Simulation summary

At the PBE+D2 level, Ge4SSe2Te (No. 6) (remark: doubtful) shows an effective mass of electrons of 0.23 m0. In the lab, Zn0.6Mg0.4O (alloy, wurtzite, P63mc) shows an optical gap of 4.35 eV (film, 298 K, approximate, excitonic absorption edge, barrier layers, optical transmittance). At the mBJ level, Mg2Zn3O5 (Cm) (+1.5% uniaxial strain along [100]) shows a calculated smallest valence-to-conduction band gap at the same k-point of 3.393 eV. According to PBE, K2ZnSiSe4 (No. 82) has an effective mass of electrons of 0.29 m0. As measured, ZnSe (F-43m) has a volume of 22.76 Å³/atom (diffraction). According to LDA, ZnSe has an average volume per atom of 22 Å^3/atom. At the r2SCAN+D3(BJ) level, MgZnCl4 (P-4m2) (-1% uniaxial strain along [110]) shows an average volume per atom of 25 Å^3/atom. As measured, CdO (Fm-3m) at ambient pressure has a volume of 12.94 Å³/atom (diffraction). At the PBE level, B1 CdO (at 3 GPa) shows an average volume per atom of 13 Å^3/atom. According to PBEsol, AlGa3N2P2 (P3m1) (+1.6% biaxial strain in the (0001) plane) has a lattice strain Δd/d0 of the (0001) planes of -0.778 %. According to PBEsol, ZrSi2 (Fddd) (-3% biaxial strain in the (001) plane) has a distance from zirconium to the furthest atom in its first coordination sphere of 2.860 Å and a lattice strain Δd/d0 of the (001) planes of 0.829 %. At the LDA level, La2Ag2Hf3O10 (No. 139) (remark: doubtful) shows a harmonic mean of the directional hole effective masses of 2.398 m0. According to PBE+D3(BJ), Mo2Re2S5Se3 (No. 6) (+3% shear strain between [010] and [001]) (remark: doubtful: the cells may differ in a second way, such as a distortion that only some of them made, so their differences needn't come from the stated change) has a density of states within about 0.4 eV of the Fermi energy of 0.454 states/eV per atom and a total energy per atom referenced to zero strain of 1.800 meV atom⁻¹. At the PBEsol level, TiMo3N2 (No. 44) shows an average volume per atom of 12 Å^3/atom. Measurements on Li (P63/mmc) find a volume of 21.34 Å³/atom (78 K, diffraction). At the PBE+D3(BJ) level, Li (No. 194) shows an average volume per atom of 18 Å^3/atom. At the LDA level, KCdBi (No. 129) (on the lattice of KMgBi) shows a softest optical mode frequency at q = 0 (negative if unstable) of 23.96 cm-1. At the PET-MAD-S 1.6 (machine-learned potential) level, a two-dimensional crystal of GaSBr (remark: without LO-TO splitting) shows a highest-frequency Γ mode without LO–TO splitting of 377 cm-1. According to r²SCAN, InGa3AlP5 (No. 160) has a formation enthalpy of -0.5 eV atom⁻¹. At the r²SCAN level, Mn3FeSi4 (R3) shows a calculated band-gap energy of 0.0 eV. According to MACE-MPA-0 (machine-learned potential), MoN (P63/mmc) (+1.6% uniaxial strain along [0001]) has a total energy per atom referenced to zero strain of 5.686 meV atom⁻¹ and a longitudinal stress in uniaxial tension (+) or compression (−) of 11.37 GPa. According to PBEsol, Ta3VO10 (No. 38) has a lattice parameter along the a axis of 7.000 Å, a lattice parameter b of 7.025 Å, a cell length c of 9.275 Å, a crystallographic density Dx of 5.489 g/cc and a mean distance to the closest neighbouring atom of 1.821 Å. At the r²SCAN level, Ce3Ga (No. 221) shows a density of states within about 0.2 eV of the Fermi energy of 1.779 states/eV per atom, an average Fermi velocity of 2.012 10⁵ m/s, a spin polarisation of the electronic states near the Fermi level of 34.29 % and a highest spin moment of any atom of 0.914 μB. According to PBEsol, Ba2SrHf3O9 (No. 123) (remark: doubtful) has a harmonic mean of the directional hole effective masses of 1.235 m0. According to AM05, 4H-SiC (+1.5% biaxial strain in the (0001) plane) has a total energy per atom referenced to zero strain of 8.333 meV atom⁻¹ and an average of the two in-plane principal stresses (tension taken as positive) of 8.460 GPa. At the r²SCAN level, PtFeNi6 (No. 65) shows a density of states within about 0.4 eV of the Fermi energy of 0.916 states/eV per atom, a spin polarisation of the electronic states near the Fermi level of -66.35 % and a highest spin moment of any atom of 3.159 μB. According to PET-OMAD-S (machine-learned potential), K2Sr3La2O7 (No. 71) (+2.4% uniaxial strain along [100]) has a total energy per atom referenced to zero strain of 1.886 meV atom⁻¹ and a longitudinal stress in uniaxial tension (+) or compression (−) of 1.255 GPa. At the r²SCAN level, HfRuSi (No. 216) shows a formation enthalpy of -0.4 eV atom⁻¹. At the PBEsol level, PbSn4Se5 (No. 139) (+2.4% biaxial strain in the (001) plane) shows a calculated band-gap energy of 0.0 eV. According to PBEsol, Pb2SnZr3O9 (P-3m1) has an average volume per atom of 14 Å^3/atom. According to r²SCAN, AgCuIn4 (I422) (+2% uniaxial strain along [001]) has an average volume per atom of 21 Å^3/atom. According to PBE, Ge4SeS3 (Cm) has an average volume per atom of 22 Å^3/atom. At the rigid-ion Morse (force field) level, SrCaSn2O6 (No. 123) shows an average volume per atom of 13 Å^3/atom. At the SevenNet-l3i5+D3(BJ) (machine-learned potential) level, Ti2N2S (No. 36) shows a bulk modulus of 39 GPa. According to PET-MAD-S 1.6 (machine-learned potential), HgAlGaSe4 (I-4) has a formation enthalpy of -0.7 eV atom⁻¹. At the GW (G0W0 from PBE) level, CaHfO2S (No. 123) (at 9 GPa) shows a calculated band-gap energy of 3.6 eV.